crystal; space group; case; functional; remark; result; observed
Zn2Cd2SSe3; P-421m; -; B3PW91; -; "theoretical Eg (direct) 2.229 eV; median optical transition energy 6.687 eV"; -
PuAsTe; P4/nmm; -; SevenNet-l3i5 (machine-learned potential); doubtful: it relaxed to a cell whose proportions differ from the given one's by over 8%; K0 69 GPa; -
Ru2Ta2C3; C2/m; on the lattice of Cr2Ta2C3; MACE-MPA-0 (machine-learned potential); -; K0 467 GPa; -
ZrCu4Zn; F-43m; -; DFT-HSE06; -; theoretical band gap 0.0 eV; -
SmNiSi; I41md; -; MACE-MPA-0 (machine-learned potential); -; frequency of the lowest Γ-point optical mode (negative values denote imaginary frequencies) 70.34 cm-1; -
TiPtAl2; P21/m; -; DFT-PBEsol; -; theoretical band gap 0.0 eV; -
AuAgSn4; Imma; -; PET-OMat-S (machine-learned potential); doubtful: it relaxed to a cell whose proportions differ from the given one's by over 8%; volume per atom 26 A^3/atom; -
Ti4GeC2P; P-6m2; +1% uniaxial strain along [11-20]; DFT-PBEsol; -; volume per atom 13 A^3/atom; -
C12H8O4S4; C2221; -; HSE06+D3(BJ); -; theoretical Eg (direct) 2.601 eV; -
InCuO; P21/m; -; DFT-PBEsol; -; volume per atom 17 A^3/atom; -
SrAu2GeS2Se2; P21212; P21212 atomic arrangement with 46% mixed pairs; WC; doubtful: it includes the strain energy of another functional's geometry; formation energy from the elements -0.6 eV/atom; -
ScAgSe2; P-421m; at the lattice parameters of TmAgSe2; DFT-PBEsol; -; "average nearest-neighbor distance ⟨dNN⟩ 2.688 Å; average distance from the Sc site to its 6 nearest neighbors 2.824 Å"; -
In3Al3P5Sb; P3m1; -; DFT-r2SCAN; -; formation energy from the elements -0.4 eV/atom; -
InSe; -; ultrathin sheet, +1.6% uniaxial strain along the shortest lattice vector, other dimensions fixed; PBE0@PBE; -; theoretical band gap 2.7 eV; -
NiAu2; Cmcm; -; TM; -; total energy with respect to the I4/mmm-ordered phase 31.86 meV/atom; -
ScCuAl4Ge2; R-3m; -; DFT-PBEsol; -; formation energy from the elements -0.3 eV/atom; -
PuRu3C; Pm-3m; -; DFT-PBEsol; -; volume per atom 14 A^3/atom; -
BaSrB2F10; Imm2; -; DFT-PBEsol; -; CBM effective mass 0.54 m₀; -
Mn2Co4AlGe; P4/mmm; +1.5% uniaxial deformation along [001]; DFT-r2SCAN; -; average Poisson strain -0.480 %; -
InNiSb; F-43m; -; DFT-PBEsol; -; theoretical band gap 0.0 eV; -
LaRhPtSi2; P4/nmm; -; DFT-r2SCAN; -; "average DOS within approximately ±0.2 eV of the Fermi level 0.366 states/eV per atom; GH 75.43 GPa; Young's modulus E in the Hill approximation 194.4 GPa; elastic constant C11 254.1 GPa; elastic constant C12 97.16 GPa; elastic constant C13 114.7 GPa"; -
Ta2C; I4/mcm; -; MACE-MPA-0 (machine-learned potential); -; volume per atom 13 A^3/atom; Ta2C (P-3m1): volume 13.77 Å³/atom (293 K, diffraction)
Mg2SnHg2Te5; R3m; -; MACE-MPA-0 (machine-learned potential); -; formation energy from the elements -0.4 eV/atom; -
HgF; I4/mmm; at 0.5 GPa; rev-vdW-DF2; -; volume per atom 19 A^3/atom; HgF (I4/mmm) at ambient pressure: volume 18.25 Å³/atom (diffraction)